Simulation summary

The (001) surface of epsilon-FeSi in P213 (6.6 Å film) was studied in PBEsol (remark: doubtful), where its WF equals 4.7 eV.
Within PBE, a (11-20) slab of ordered Ta<sub>0.5</sub>Nb<sub>0.5</sub>N in P-6m2 (film thickness 8.8 Å) is found to have a WF of 4.3 eV.
Within PBE, a (111) slab of intermetallic HgAg<sub>3</sub> in Pm-3m (film thickness 4.7 Å) is found to have a WF of 4.5 eV.
Within WC, a (001) film of NiCu4 (about 11 Å thick ({311} on the underlying cubic axes), with Al for the outermost Cu) is found to have a WF of 4.4 eV.
A (110) slab of Zr<sub>2</sub>CO in P4/mmm (film thickness 6.9 Å) was studied in PBE, where its WF equals 2.6 eV.
A sheet of Mo4SSeTe6 in Pm (1 layer) was studied in PBE+D3(BJ) (remark: doubtful), where its WF equals 4.7 eV.
Ta<sub>Mo</sub> in a sheet of tin molybdenum sulfide SnMoS<sub>4</sub> (doped with 16.7% tantalum) was studied in PBEsol, where its WF equals 6.0 eV.
As<sub>S</sub> in a sheet of tantalum sulfide TaS<sub>2</sub> (+1% in-plane biaxial strain, 1 in 24 substituted) was studied in WC, where its WF equals 6.1 eV.
Within PBE, a (001) slab of intermetallic MgAg<sub>2</sub> in Cmcm (film thickness 7.1 Å) (remark: doubtful: the k-mesh, or the interpolation on it, may be too coarse) is found to have a WF of 4.2 eV.
A (110) slab of lanthanum iridium phosphide LaIrP in I4<sub>1</sub>md (film thickness 5.8 Å) was studied in PBE, where its WF equals 3.2 eV.
A (100) slab of intermetallic Ag<sub>3</sub>Al in Pmmn (film thickness 9.2 Å) was studied in LDA, where its WF equals 4.8 eV.
A (100) slab of marcasite-type RuAs<sub>2</sub> (film thickness 10.9 Å) was studied in PBE, where its WF equals 4.8 eV.
A (110) slab of lanthanum titanium silicide LaTiSi<sub>2</sub> in Pmn2<sub>1</sub> (film thickness 10.1 Å) was studied in PBE, where its WF equals 2.9 eV.
Within rVV10, Bi substituting for Te (site 1 of 2) in a sheet of GeSb2Se2Te2 (1 in 8) (remark: doubtful) is found to have a WF of 5.8 eV.
Within PBEsol, the (110) surface of TiCrN2 in P4/mmm (8.3 Å film) is found to have a WF of 3.4 eV.
Within PBE, a (010) slab of intermetallic CoPd<sub>2</sub>Ni<sub>3</sub> in Amm2 (film thickness 3.7 Å) is found to have a WF of 4.9 eV.
Within PBE, a (001) slab of monoclinic Bi<sub>2</sub>Pd (film thickness 5.6 Å) is found to have a WF of 4.1 eV.
Within LDA, a (11-20) slab of intermetallic AuCuSnBi in P3m1 (film thickness 4.4 Å) is found to have a WF of 4.5 eV.
A (001) slab of intermetallic NiCu<sub>2</sub> in Immm (film thickness 11.2 Å) was studied in WC, where its WF equals 4.5 eV.
Within LDA, a (010) slab of titanium silicide TiSi in Cmmm (film thickness 6.1 Å) is found to have a WF of 3.9 eV.
A (001) slab of cobalt nickel silicide CoNiSi<sub>4</sub> in C2/m (film thickness 6.4 Å) was studied in PBEsol, where its WF equals 5.0 eV.
Within LDA, a (0001) slab of intermetallic Cu<sub>2</sub>Al<sub>3</sub> in P-3m1 (film thickness 20.0 Å) is found to have a WF of 4.4 eV.
The (100) surface of Ta2Mo2CN in I-4m2 (4.3 Å film) was studied in PBEsol, where its WF equals 4.1 eV.
Within WC, the (100) surface of BaPtSi3 in I4mm (4.4 Å film) is found to have a WF of 3.1 eV.
A (110) slab of ordered Hf<sub>0.5</sub>Ti<sub>0.5</sub>Si<sub>2</sub> in F222 (film thickness 8.4 Å) was studied in PBEsol, where its WF equals 4.2 eV.
A (001) slab of mercury antimonide HgSb<sub>4</sub> in P2<sub>1</sub>/c (film thickness 14.3 Å) was studied in PBEsol, where its WF equals 4.4 eV.
Within PBEsol, the (111) surface of L12 AuCu3 in Pm-3m (12.9 Å film) is found to have a WF of 5.0 eV.
Within PBEsol, a (100) slab of strontium iron palladium germanide SrFePdGe<sub>2</sub> in I-4m2 (film thickness 4.2 Å) is found to have a WF of 3.7 eV.
When MoSi2 (I4/mmm) is measured, the work function is 4.73 eV. Within revPBE, a (0001) slab of β-MoSi<sub>2</sub> (film thickness 8.8 Å) is found to have a WF of 4.0 eV.
Within PBEsol, the (10-10) surface of InAlAs2 in P-3m1 (13.3 Å film) is found to have a WF of 5.1 eV.
Experiment gives LaCoSi (P4/nmm) a work function of 2.7 eV. The (100) surface of LaCoSi in P4/nmm (10.1 Å film) was studied in vdW-DF-C09, where its WF equals 2.7 eV.
Within PBE, a (001) film of nickel silicide NiSi (with a thickness of about 11 Å) is found to have a WF of 4.4 eV.